Formula; Symmetry; System; experiment; Functional; Remark; Result
ScIrGa2; Cmcm, no. 63; 1.5 GPa; -; DFT (r2SCAN); -; density of states within about 0.2 eV of the Fermi level 0.543 states/eV per atom
Ag2CuAsTe4; I-4, no. 82; under biaxial strain of +1% in the (110) plane; -; r2SCAN+D3(BJ)-ATM+SOC; -; density of states within about 0.2 eV of the Fermi level 0.216 states/eV per atom
RuNO2F6; Cmmm, no. 65; 3 GPa; -; r2SCAN+D3(BJ); -; lowest optical phonon at the zone centre (negative if imaginary) -37.26 cm⁻¹
2H-WSe2; -; -; volume = 20.26 Å³/atom (diffraction); rVV10; -; volume 21 Å³ per atom
HfZrPtTe6; Cm, no. 8; -; -; r2SCAN+SOC; -; density of states within about 0.2 eV of the Fermi level 0.179 states/eV per atom
PbSe; P4/nmm; -; -; r2SCAN+rVV10; without LO-TO splitting; highest zone-center phonon frequency 112 cm⁻¹
BaSrPd2Zn2; P-3m1; -; -; DFT-LDA; -; volume 23 Å³ per atom
IrCu2Al; F-43m, no. 216; -; -; MACE-MPA-0 (machine-learned potential); -; lowest optical phonon at the zone centre (negative if imaginary) 130.1 cm⁻¹
SiO2; I-42d, no. 122; -; "a = 5.07, c = 7.17 Å (β-cristobalite); SiO2 (amorphous, fused quartz glass): density = 2.2 g/cm³ (293 K)"; DFT (r2SCAN); -; "density 2.232 g/cm³; mean distance to the nearest neighbour 1.613 Å; lattice constant a 4.945 Å; lattice constant c 7.313 Å; mean distance from O to its 2 nearest neighbours 1.613 Å"
Ga2NAs; P3m1; +1% biaxial strain in the (0001) plane; -; DFT (r2SCAN); -; "resistivity times mean free path, ρλ (along c) 112.9 10⁻¹⁶ Ω m²; energy relative to the unstrained cell 2.187 meV/atom; mean in-plane stress, positive in tension 2.027 GPa"
Nb2Al; Fmmm; -; Nb2Al (P42/mnm): resistivity = 137.9 μΩ cm; DFT (r2SCAN); -; resistivity at 300 K 21 μΩ cm
cubic Na3Sb; -; ε_[001] = -1%, uniaxial; -; vdW-DF3-opt1; -; "energy relative to the unstrained cell 0.082 meV/atom; uniaxial stress, positive in tension -0.097 GPa"
chalcopyrite CuInSe2; -; under biaxial strain of +1.6% in the (110) plane; unstrained CuInSe2 (I-42d): volume = 24.26 Å³/atom (diffraction); DFT (r2SCAN); -; volume 25 Å³ per atom
CoGaS; Pmn21, no. 31; using the IrGaS cell parameters; -; hybrid DFT (HSE06); without LO-TO splitting; highest zone-center phonon frequency 397 cm⁻¹
GaSc2BP4; Pm, no. 6; -; -; DFT (r2SCAN); without LO-TO splitting; highest zone-center phonon frequency 623 cm⁻¹
Pd10CdIn; C2/m; -; -; DFT (PBEsol); doubtful: it relaxed to a cell whose proportions differ from the given one's by over 8%; volume 15 Å³ per atom
Cu2ZnTiS4; I-42m, no. 121; -; -; PET-MAD-S 1.6 (machine-learned potential); -; bulk modulus 83 GPa
MgCd4Te2Se3; P1, no. 1; using the MgZn4Te2Se3 cell parameters; -; hybrid DFT (HSE06); -; calculated band gap 2.2 eV
ordered YP0.75Sb0.25; Cmmm, no. 65; -; -; PET-OMat-S (machine-learned potential); -; "shear modulus (Hill average) 47.80 GPa; Young's modulus (Hill average) 118.4 GPa; Poisson's ratio (Hill average) 0.238; longitudinal speed of sound in a polycrystal 5.362 km/s; transverse speed of sound in a polycrystal 3.143 km/s; elastic Debye temperature 357.4 K"
Ti2V2Mn; I4/mmm, no. 139; -; -; BLYP; -; density of states within about 0.4 eV of the Fermi level 1.353 states/eV per atom
Ga3AlB3N7; R3m; -; -; DFT (PBEsol); -; "elastic constant C13 109.8 GPa; elastic constant C33 621.7 GPa; elastic constant C44 116.2 GPa; Poisson's ratio (Hill average) 0.289; Vickers hardness (empirical estimate) 17.58 GPa; longitudinal speed of sound in a polycrystal 8.933 km/s"
GaAlAsSb; P3m1, no. 156; -; -; DFT-LDA; doubtful: it includes the strain energy of another functional's geometry; formation energy -0.2 eV per atom
Rh3ZnGa2; P4/mmm; -; -; r2SCAN+SOC; -; density of states within about 0.4 eV of the Fermi level 0.222 states/eV per atom
MgScCuZn; F-43m, no. 216; -; -; WC; -; formation energy -0.3 eV per atom
CsBrF2; P63/mmc, no. 194; -; -; DFT (PBEsol); -; formation energy -1.9 eV per atom
Ga2Al2NP3; C2, no. 5; -; -; PET-OMAD-S (machine-learned potential); -; lowest optical phonon at the zone centre (negative if imaginary) 117.0 cm⁻¹
Fe5W3; R32, no. 155; -; -; DFT (PBEsol); -; "transverse speed of sound in a polycrystal 2.840 km/s; elastic Debye temperature 407.5 K"
YAlO3; Imma, no. 74; -; YAlO3 (Pnma): static permittivity = 16 (298 K); DFT (PBEsol); -; static dielectric constant 24
Rh5Zn; P4/mmm, no. 123; -; -; DFT (PBEsol); -; formation energy -0.1 eV per atom
IrAs2; P21/c, no. 14; using the CoAs2 cell parameters; -; DFT (PBEsol); -; calculated smallest direct gap 1.242 eV
MgZn4SSe4; R3m, no. 160; -; -; DFT (r2SCAN); -; static dielectric constant 9
fluorite CaF2; -; -; thermal conductivity = 9.71 W/(m K) (298 K); PET-OMat-S (machine-learned potential); -; "mean lattice thermal conductivity at 300 K 7.081 W/(m K); mean lattice thermal conductivity at 300 K with a single isotope of each element 7.107 W/(m K)"